DFT results

When matlockite-type BaFI [P4/nmm] (+0.8% uniaxial strain along [100]) is calculated with PBEsol, the electron effective mass m* is 0.46 m₀. As measured, unstrained LaB6 (cubic hexaboride, Pm-3m) has a = 4.157 Å (300 K, powder XRD). As measured, unstrained LaB6 (cubic, Pm-3m) has a density of 4.76 g/cm³ (298 K). When lanthanum hexaboride (LaB6) [#221] (-2% biaxial strain in the (111) plane) is calculated with r2SCAN, the lattice parameter a is 4.119 Å, the mass density is 4.846 g/cc, the average nearest-neighbor distance ⟨d_NN⟩ is 1.838 Å, the shortest La–neighbor distance in the first coordination shell is 2.993 Å, the longest La–X distance (X = first-shell neighbor) is 3.103 Å and the ε_⊥ (normal to the (111) plane) is 1.572 %.